First-principles data

tetragonal RuCoPtIr (P4mm), with the lattice vectors of RuCoPtNi | PBEsol | D(E) averaged from about 0.2 eV below to about 0.2 eV above EF: 1.080 states/eV per atom | mean Fermi velocity ⟨vF⟩: 3.894 10⁵ m/s | spin polarization near the Fermi level: -17.89 % | largest atomic spin magnetic moment: 1.115 μ_B
cubic TaFe3 (Fm-3m) | WC | D(E) averaged from about 0.2 eV below to about 0.2 eV above EF: 0.506 states/eV per atom | mean Fermi velocity ⟨vF⟩: 3.315 10⁵ m/s | spin polarization near the Fermi level: 10.13 % | Hill-averaged shear modulus GH: 86.68 GPa | aggregate Young's modulus Y (VRH): 231.3 GPa | elastic stiffness constant C11: 311.8 GPa
tetragonal Ba2ZrNbO6 (P4/mmm) | AM05 | D(E) averaged from about 0.2 eV below to about 0.2 eV above EF: 0.211 states/eV per atom
hexagonal ordered Na0.5Li0.5Te (P63/mmc), biaxial ε∥ = +1.5%, (0001) plane | PBEsol+D3(BJ) | D(E) averaged from about 0.2 eV below to about 0.2 eV above EF: 0.050 states/eV per atom
trigonal ditungsten nitride (P-3m1) | r2SCAN+rVV10 | D(E) averaged from about 0.2 eV below to about 0.2 eV above EF: 0.590 states/eV per atom | mean Fermi velocity ⟨vF⟩: 5.011 10⁵ m/s
rhombohedral Ag3Co3Sn2 (R3m) | PBE (remark: doubtful) | D(E) averaged from about 0.2 eV below to about 0.2 eV above EF: 0.714 states/eV per atom | spin polarization near the Fermi level: -40.44 %
TaVRe2 (P2/m) | rev-vdW-DF2 | D(E) averaged from about 0.2 eV below to about 0.2 eV above EF: 0.590 states/eV per atom | mean Fermi velocity ⟨vF⟩: 5.484 10⁵ m/s
hexagonal ordered Ta0.5Nb0.5C (P-6m2), biaxial ε∥ = +1.2%, (11-20) plane | PBE | D(E) averaged from about 0.2 eV below to about 0.2 eV above EF: 0.856 states/eV per atom | mean Fermi velocity ⟨vF⟩: 3.262 10⁵ m/s | strain energy Es: 6.592 meV/atom | half-trace of the in-plane stress tensor (compression negative): 7.362 GPa
β′-AgZn (Pm-3m) | LDA | D(E) averaged from about 0.2 eV below to about 0.2 eV above EF: 0.244 states/eV per atom | mean Fermi velocity ⟨vF⟩: 14.65 10⁵ m/s
tetragonal Sr2TiFeO6 (P4/mmm) | PBE | D(E) averaged from about 0.2 eV below to about 0.2 eV above EF: 0.163 states/eV per atom | spin polarization near the Fermi level: -44.70 % | largest atomic spin magnetic moment: 2.860 μ_B
trigonal In3NPAs (P3m1) | r2SCAN+D3(BJ) | D(E) averaged from about 0.2 eV below to about 0.2 eV above EF: 0.104 states/eV per atom
monoclinic NiCu4 (C2/m), biaxial ε∥ = +0.5%, (100) plane | LDA | D(E) averaged from about 0.2 eV below to about 0.2 eV above EF: 0.431 states/eV per atom | strain energy Es: 0.440 meV/atom | half-trace of the in-plane stress tensor (compression negative): 1.435 GPa
Pb2Ga2Te5 (P-3m1) | SCAN | D(E) averaged from about 0.2 eV below to about 0.2 eV above EF: 0.242 states/eV per atom
orthorhombic ZrTi2Si2Ge (Cmmm), pressurized to 15 GPa | LDA | D(E) averaged from about 0.2 eV below to about 0.2 eV above EF: 0.499 states/eV per atom
monoclinic Ta2V3CN4 (Cm) | r2SCAN+rVV10 | D(E) averaged from about 0.2 eV below to about 0.2 eV above EF: 0.437 states/eV per atom
orthorhombic TaMo (Cmmm), strained +3.6% in shear between [100] and [010] | LDA | D(E) averaged from about 0.2 eV below to about 0.2 eV above EF: 0.635 states/eV per atom | mean Fermi velocity ⟨vF⟩: 7.277 10⁵ m/s | strain energy Es: 3.717 meV/atom | shear stress σs: 2.113 GPa
trigonal MoReS3Se (P3m1), biaxial ε∥ = +0.5%, (0001) plane | rev-vdW-DF2 | D(E) averaged from about 0.2 eV below to about 0.2 eV above EF: 0.428 states/eV per atom
hcp lutecium | PBEsol | D(E) averaged from about 0.2 eV below to about 0.2 eV above EF: 1.582 states/eV per atom | mean Fermi velocity ⟨vF⟩: 3.344 10⁵ m/s | Drude plasma energy ħω_p averaged over directions: 4.406 eV | Drude plasma frequency for light polarized in the basal plane: 3.724 eV | Drude plasma frequency for light polarized along c: 5.524 eV | (ρλ)_avg over directions: 9.358 10⁻¹⁶ Ω m²
rhombohedral ordered Hf0.5Zr0.5C (R-3m), strained +4.5% in shear between [1-100] and [0001] | revPBE | D(E) averaged from about 0.2 eV below to about 0.2 eV above EF: 0.144 states/eV per atom
CdSe (Fm-3m) | SCAN (remark: doubtful) | D(E) averaged from about 0.2 eV below to about 0.2 eV above EF: 0.087 states/eV per atom
face-centered cubic gold | revPBE | D(E) averaged from about 0.2 eV below to about 0.2 eV above EF: 0.295 states/eV per atom | mean Fermi velocity ⟨vF⟩: 13.24 10⁵ m/s
VWGe2Si2 (P4/mmm) | optB86b-vdW | D(E) averaged from about 0.2 eV below to about 0.2 eV above EF: 0.363 states/eV per atom
hexagonal titanium monoarsenide (P63/mmc), uniaxially strained by -0.5% along [1-100] | r2SCAN+rVV10 | D(E) averaged from about 0.2 eV below to about 0.2 eV above EF: 0.466 states/eV per atom
orthorhombic PtNiSi2 (Pmn21), uniaxially strained by +3% along [010] | r2SCAN | D(E) averaged from about 0.2 eV below to about 0.2 eV above EF: 0.270 states/eV per atom
orthorhombic platinum monosilicide (Pnma), uniaxially strained by +2% along [001] | PBEsol | D(E) averaged from about 0.2 eV below to about 0.2 eV above EF: 0.249 states/eV per atom | strain energy Es: 3.697 meV/atom | uniaxial stress (tension positive): 3.783 GPa
ThPt2Si2 (I4/mmm), -3.6% biaxial strain in the (100) plane | LDA | D(E) averaged from about 0.2 eV below to about 0.2 eV above EF: 0.441 states/eV per atom | strain energy Es: 48.24 meV/atom | half-trace of the in-plane stress tensor (compression negative): -12.88 GPa
trigonal titanium(IV) sulfide (P-3m1) | MS2 | D(E) averaged from about 0.2 eV below to about 0.2 eV above EF: 0.085 states/eV per atom
rhombohedral BFO (R3m) | PBE | D(E) averaged from about 0.2 eV below to about 0.2 eV above EF: 0.577 states/eV per atom | spin polarization near the Fermi level: -59.38 % | largest atomic spin magnetic moment: 2.704 μ_B; vs experimental value: BiFeO3 (R3c): ordered moment 3.9 μB (for Fe, give or take 0.2, including the spin that spreads onto neighbouring oxygen, at 5 K, by inelastic neutron scattering, on a single crystal)
hexagonal molybdenum mononitride (P63/mmc), strained +3% in shear between [11-20] and [1-100] | WC | D(E) averaged from about 0.2 eV below to about 0.2 eV above EF: 0.398 states/eV per atom
rhombohedral TiNbRu4Al2 (R-3m) | LDA | D(E) averaged from about 0.2 eV below to about 0.2 eV above EF: 0.549 states/eV per atom
orthorhombic ordered LaAl1.5In0.5 (Pmm2), biaxial ε∥ = +1%, (001) plane | PBEsol | D(E) averaged from about 0.2 eV below to about 0.2 eV above EF: 0.546 states/eV per atom | strain energy Es: 2.024 meV/atom | half-trace of the in-plane stress tensor (compression negative): 1.331 GPa
rhombohedral Co3Mn2S2 (R-3m) | WC | D(E) averaged from about 0.2 eV below to about 0.2 eV above EF: 0.788 states/eV per atom | spin polarization near the Fermi level: 61.42 % | largest atomic spin magnetic moment: 3.499 μ_B